Calculated properties

ThNi2P2 (P4/nmm), (100) surface, 6.1 Å film | r²SCAN | mean density of states in a window of roughly ±0.2 eV centred on E_F 0.596 states/eV per atom
GaAu (No. 62), (001) face, film 6.5 angstroms in thickness | optB88-vdW | mean density of states in a window of roughly ±0.2 eV centred on E_F 0.351 states/eV per atom
WTaN₂ (No. 156), (112̄0) face, film 9.1 angstroms in thickness | PBE | mean density of states in a window of roughly ±0.2 eV centred on E_F 0.421 states/eV per atom
niobium metal (Nb), (110) face, film 7.0 angstroms in thickness | WC | mean density of states in a window of roughly ±0.2 eV centred on E_F 1.395 states/eV per atom
SnTaSe₄ (No. 10), nanosheet, 1-layer slab | LDA | mean density of states in a window of roughly ±0.2 eV centred on E_F 0.442 states/eV per atom
Pd₄Se (No. 114) | r²SCAN | mean density of states in a window of roughly ±0.2 eV centred on E_F 0.444 states/eV per atom
WGeSi, thin film exposing the (100) face, t ≈ 8 Å, outermost Ge atoms replaced with Ti | LDA | mean density of states in a window of roughly ±0.2 eV centred on E_F 0.621 states/eV per atom
PdCoSi₂ (No. 11) | PBE | mean density of states in a window of roughly ±0.2 eV centred on E_F 0.329 states/eV per atom
MnMgGe (No. 129) | PBE | mean density of states in a window of roughly ±0.2 eV centred on E_F 0.565 states/eV per atom | spin polarisation near the Fermi level -26.99 % | maximum local spin moment 2.136 Bohr magnetons; vs experiment: ordered moment 3.3 μB (for Mn, give or take 0.1, if the moments lie in the basal plane, at 2 K, by neutron diffraction)
fluorite-type CoSi2 (Fm-3m), (111) surface, 9.3 Å film | LDA | mean density of states in a window of roughly ±0.2 eV centred on E_F 0.675 states/eV per atom
MoLiC₂ (No. 166), (112̄0) face, film 4.6 angstroms in thickness | PBEsol | mean density of states in a window of roughly ±0.2 eV centred on E_F 0.484 states/eV per atom
TiMo2Si6 (C222), (001) surface, 12.9 Å film | PBE | mean density of states in a window of roughly ±0.2 eV centred on E_F 0.450 states/eV per atom
cobalt monoselenide (CoSe) (No. 194) | PBE | mean density of states in a window of roughly ±0.2 eV centred on E_F 0.952 states/eV per atom
TiZrHfN₃ (No. 44), (010) face, film 8.9 angstroms in thickness | PBE | mean density of states in a window of roughly ±0.2 eV centred on E_F 0.451 states/eV per atom
orthorhombic platinum monosilicide (No. 62), (100) face, film 11.2 angstroms in thickness | rev-vdW-DF2 | mean density of states in a window of roughly ±0.2 eV centred on E_F 0.277 states/eV per atom
Cu (Fm-3m), (001) surface, 3.6 Å film | WC | mean density of states in a window of roughly ±0.2 eV centred on E_F 0.339 states/eV per atom
SnVS₄ (No. 12), nanosheet, 2L | rVV10 | mean density of states in a window of roughly ±0.2 eV centred on E_F 0.382 states/eV per atom | spin polarisation near the Fermi level 68.75 % | maximum local spin moment 0.686 Bohr magnetons
TiNbO4 (Cmmm) | r²SCAN | mean density of states in a window of roughly ±0.2 eV centred on E_F 0.560 states/eV per atom
PtPdGe2 (Pmn21), (010) surface, 5.8 Å film | PBEsol | mean density of states in a window of roughly ±0.2 eV centred on E_F 0.577 states/eV per atom
alpha-CTa₂ | PBE | mean density of states in a window of roughly ±0.2 eV centred on E_F 0.230 states/eV per atom | Fermi velocity averaged over the Fermi surface 4.485 10⁵ m/s
hcp platinum (No. 194), (112̄0) face, film 6.9 angstroms in thickness | PBE | mean density of states in a window of roughly ±0.2 eV centred on E_F 1.728 states/eV per atom
ReMo₂ (No. 69), (001) face, film 19.9 angstroms in thickness | PBE | mean density of states in a window of roughly ±0.2 eV centred on E_F 1.006 states/eV per atom
Al₃Lu (No. 194), (0001) face, film 6.9 angstroms in thickness | LDA (VWN) (remark: doubtful) | mean density of states in a window of roughly ±0.2 eV centred on E_F 0.472 states/eV per atom
ScZr2C3 (I4/mmm) | PBE | mean density of states in a window of roughly ±0.2 eV centred on E_F 0.340 states/eV per atom
ZnRhIrGe (No. 216), (110) face, film 6.5 angstroms in thickness | PW91 | mean density of states in a window of roughly ±0.2 eV centred on E_F 0.550 states/eV per atom
PdNiGe2 (Pmn21), (100) surface, 7.0 Å film | r2SCAN+rVV10 | mean density of states in a window of roughly ±0.2 eV centred on E_F 0.452 states/eV per atom
Sn₂Zn₂Ba (No. 129) | PBEsol | mean density of states in a window of roughly ±0.2 eV centred on E_F 0.274 states/eV per atom
ReNbSi (No. 189), (101̄0) face, film 11.8 angstroms in thickness | r²SCAN | mean density of states in a window of roughly ±0.2 eV centred on E_F 0.434 states/eV per atom
NiCoGeSi (No. 26), (010) face, film 17.5 angstroms in thickness | RPBE | mean density of states in a window of roughly ±0.2 eV centred on E_F 0.356 states/eV per atom
MoRe (R-3m), (10-10) surface, 6.4 Å film | LDA | mean density of states in a window of roughly ±0.2 eV centred on E_F 1.175 states/eV per atom
Ge3C (P3m1), (11-20) surface, 7.1 Å film | LDA (remark: doubtful) | mean density of states in a window of roughly ±0.2 eV centred on E_F 0.106 states/eV per atom
FeB-type TiSi (Pnma), (100) surface, 12.9 Å film | PBE | mean density of states in a window of roughly ±0.2 eV centred on E_F 0.531 states/eV per atom